{"formula": "IrPd₃", "sg": "P6̄m2", "xc": "DFT (LDA)", "mean atomic volume [Å³ per atom]": 14.1}
{"formula": "SnSSe", "sg": "P2₁/m", "case": "(100) plane strained biaxially by -0.8%", "xc": "PBE+D3(BJ)", "a [Å]": 5.965, "lattice parameter b [Å]": 3.727, "lattice constant c [Å]": 6.441, "crystal density [g/cc]": 5.328, "average nearest-neighbor distance [Å]": 2.625, "shortest Sn–neighbor distance in the first coordination shell [Å]": 2.586}
{"formula": "WZrS₂Te₂", "sg": "P6̄m2", "xc": "rVV10", "D(E) averaged from about 0.2 eV below to about 0.2 eV above EF [states/eV per atom]": 0.578}
{"formula": "gamma-TiAl", "sg": "P4/mmm", "case": "-1.2% biaxial strain in the (100) plane", "xc": "DFT-PBE", "mean atomic volume [Å³ per atom]": 16.0}
{"formula": "CoRu", "sg": "Pm3̄m", "xc": "DFT-PBEsol", "mean atomic volume [Å³ per atom]": 12.0}
{"formula": "Cu₄InGa₃O₈", "sg": "P3̄m1", "xc": "CHGNet 0.3.0 (machine-learned potential)", "mean atomic volume [Å³ per atom]": 12.1}
{"formula": "D03 Fe3Ga", "sg": "Fm-3m", "case": "on the lattice of Fe3Al", "xc": "PET-OMat-S (machine-learned potential)", "bulk modulus K [GPa]": 89}
{"formula": "YSc₃Al₂N₆", "sg": "C2", "case": "(001) plane strained biaxially by -1%", "xc": "MACE-MPA-0 (machine-learned potential)", "strain energy per atom [meV atom⁻¹]": 3.311, "average in-plane normal stress (+ tensile, − compressive) [GPa]": -4.875}
{"formula": "YScInN₃", "sg": "P3m1", "case": "-3% uniaxial deformation along [0001]", "xc": "DFT-PBEsol", "electron band mass [m0]": 0.48}
{"formula": "MgCd2HgSe4", "sg": "Pmm2", "case": "-3% uniaxial strain along [010]", "xc": "DFT-PBE", "strain energy per atom [meV atom⁻¹]": 3.729, "uniaxial stress σ (positive in tension) [GPa]": -1.310}
{"formula": "Mg2LaTaO6", "sg": "R-3", "case": "+2% biaxial strain in the (0001) plane", "xc": "HSE06@PBE", "computed band-gap energy [eV]": 5.76}
{"formula": "GeSi₄C₄Sn", "sg": "Imm2", "case": "+2% biaxial strain in (001), no Poisson relaxation", "xc": "DFT-PBE", "average nearest-neighbor distance [Å]": 2.016, "shortest C–neighbor distance in the first coordination shell [Å]": 1.893, "largest C–ligand distance in the first coordination shell [Å]": 1.980}
{"formula": "β-Si3N4", "sg": "P63/m", "case": "+1.5% biaxial strain in the (0001) plane", "xc": "GFN1-xTB (tight binding)", "reciprocal of the direction-averaged inverse hole effective mass [m0]": 1.793, "strain energy per atom [meV atom⁻¹]": 6.407, "average in-plane normal stress (+ tensile, − compressive) [GPa]": 5.957}
{"formula": "GeSi9", "sg": "Imm2", "case": "+4.5% shear strain between [100] and [001]", "xc": "DFT-PBEsol", "computed lowest direct band-gap energy E_dir [eV]": 0.593}
{"formula": "HgO", "sg": "P3221", "case": "-1.5% biaxial strain in the (0001) plane", "xc": "PBE+D3(BJ)", "a [Å]": 3.594, "lattice constant c [Å]": 8.915, "crystal density [g/cc]": 10.82, "average nearest-neighbor distance [Å]": 2.074, "shortest O–neighbor distance in the first coordination shell [Å]": 2.074, "largest O–ligand distance in the first coordination shell [Å]": 2.074, "measured": "unstrained HgO (trigonal, P3121): a = 3.577, c = 8.681 Å, density = 11.14 g/cm³"}
{"formula": "ordered GaTe₀.₅Se₀.₅", "sg": "P6̄m2", "case": "5% unlike-species pairs, P6̄m2 ordering", "xc": "r²SCAN+rVV10", "computed band-gap energy [eV]": 0.70, "measured": "GaTe0.5Se0.5 (alloy, monoclinic, C2/m): band gap = 1.8 eV (nanostructure, photoluminescence)"}